DFT results

lithium niobite (LiNbO2) [P6_3/mmc], -0.5% biaxial strain in the (11-20) plane by GGA-PBEsol => cell volume per atom 9.3 Å³ per atom [measured: unstrained LiNbO2 (P63/mmc): volume 9.66 Å³/atom (diffraction)]
CsFeAlF6 [Imma] by r²SCAN => max. atomic spin moment ms 3.700 μ_B
Fe2Mo [P6_3/mmc] by GGA-PBEsol (remark: doubtful) => net spin moment 0.41 μ_B/atom
Fe3PtNi3 [R3m], +1.2% biaxial strain in the (0001) plane by GGA-PBE => out-of-plane strain ε⊥ for the (0001) orientation -0.935 %
K6BiAs [P4/mmm] by HSE03 => computed energy band gap 0.61 eV
Li2NbSe2 [P-4m2], +1.6% biaxial strain in the (001) plane by rSCAN => cell volume per atom 20.8 Å³ per atom
white tin (tin), +2% biaxial strain in the (001) plane by PW91 (remark: without LO-TO splitting) => highest phonon wavenumber at q = 0 (without LO–TO splitting) 101 1/cm [measured: unstrained Sn (β-Sn, I41/amd): highest zone-centre phonon 132.5 cm⁻¹ (Γ5 mode, neutron scattering)]
KSrIn3P4 [P-43m] by MACE-MPA-0 (machine-learned potential) => lowest zone-centre optic mode frequency (negative when imaginary) 50.68 1/cm
zinc oxide (ZnO) by RPBE => cell volume per atom 12.9 Å³ per atom [measured: volume 11.80 Å³/atom (diffraction)]
titanium dioxide (TiO2) [Fd-3m], at 1.5 GPa by WC => cell volume per atom 23.9 Å³ per atom [measured: TiO2 (P42/mnm) at ambient pressure: volume 10.40 Å³/atom (diffraction)]
CoMnP [P-62m], started as P-62m by GGA-PBEsol => heat of formation -0.69 eV per atom
TiWSi4 [Amm2], -2.4% uniaxial strain along [001] by r²SCAN => density of electronic states g(E) within roughly 0.2 eV on either side of the Fermi level 0.463 states/eV per atom, energy relative to the unstrained structure 4.890 meV atom⁻¹, uniaxial stress (+ tensile, − compressive) -5.236 GPa
EuSiSb2 [P3m1] by MACE-MPA-0 (machine-learned potential) (remark: without LO-TO splitting) => highest phonon wavenumber at q = 0 (without LO–TO splitting) 321 1/cm
SnPbS4 [I-4] by PET-OMAD-S (machine-learned potential) => second-order elastic constant C44 13.73 GPa
zirconium disulfide (ZrS2) [P2_1/c], +1.5% uniaxial strain along [001], other dimensions held by GGA-PBEsol => electron band mass 0.55 m_e
ScIn4GaN6 [P3m1], +1% biaxial strain in the (0001) plane by DFT-LDA => cell volume per atom 14.4 Å³ per atom
MgSn5O6 [Cm], +1.6% uniaxial strain along [010] by RPBE => computed energy band gap 1.28 eV
C14 Laves phase TiFe2 by GGA-PBEsol (remark: doubtful) => net spin moment 0.90 μ_B/atom
scandium tantalate (ScTaO4) [P-4m2], at 5 GPa by GGA-PBE (remark: doubtful) => electron band mass 0.65 m_e
hafnium germanate (HfGeO4) [I4_1/a], at 5 GPa by LAK => cell volume per atom 10.3 Å³ per atom [measured: HfGeO4 (I41/a) at ambient pressure: volume 10.34 Å³/atom (diffraction)]
moschelite (HgI) [I4/mmm], +0.75% uniaxial strain along [100] by rev-vdW-DF2 => cell volume per atom 36.0 Å³ per atom [measured: unstrained HgI (I4/mmm): volume 35.39 Å³/atom (diffraction)]
Cr2AlSn2 [Cmce] by GGA-PBE => max. atomic spin moment ms 2.020 μ_B
ordered Cd0.5Zn0.5S [P3m1] by vdW-DF-C09 => electron band mass 0.14 m_e
TlInSSe [P4/mmm], at 2 GPa by PET-OMAD-S (machine-learned potential) => cell volume per atom 23.3 Å³ per atom
ordered W0.75Mo0.25Se2 [Imm2], +1.6% biaxial strain in the (010) plane by MACE-MPA-0+D3(BJ) (machine-learned potential) => cell volume per atom 21.1 Å³ per atom
ordered Mg0.5Zn0.5O [P3m1] by GGA-PBE => cell volume per atom 12.3 Å³ per atom
GaAl2P3 [P3m1], on the lattice of GaAl2As3 by HSE06@PBE => computed energy band gap 2.01 eV
ordered Mg0.5Hg0.5Se0.5Te0.5 [P3m1], on the lattice of CdHgSeTe by GGA-PBEsol (remark: without LO-TO splitting) => highest phonon wavenumber at q = 0 (without LO–TO splitting) 270 1/cm
3R-molybdenum disulphide, +1.2% uniaxial strain along [11-20] by PET-OMat-S+D3(BJ) (machine-learned potential) (remark: without LO-TO splitting) => highest phonon wavenumber at q = 0 (without LO–TO splitting) 450 1/cm [measured: unstrained MoS2 (P63/mmc): highest zone-centre phonon 470 cm⁻¹ (300 K, infrared reflectivity)]
EuZrC4 [C2/m] by r²SCAN => net spin moment 1.10 μ_B/atom
A15 V3Si [Pm-3n] by GGA-PBE (remark: doubtful: it includes the strain energy of another functional's geometry) => heat of formation -0.46 eV per atom [measured: formation enthalpy -150.7 kJ/mol (cubic)]
purple plague (AuAl2) [Fm-3m], +1.5% uniaxial strain along [001], other dimensions held by EAM (force field) => energy relative to the unstrained structure 0.623 meV atom⁻¹, uniaxial stress (+ tensile, − compressive) 0.664 GPa